DFT results

zinc-blende ZnS (F-43m) / PBEsol / lattice constant a: 5.355 Å; vs experiment: a = 5.41 Å (quoted from Landolt-Börnstein)
In2Ga2SSe3 (P3m1) / PBE+D3(BJ) / lattice constant a: 3.847 Å / lattice constant c: 16.28 Å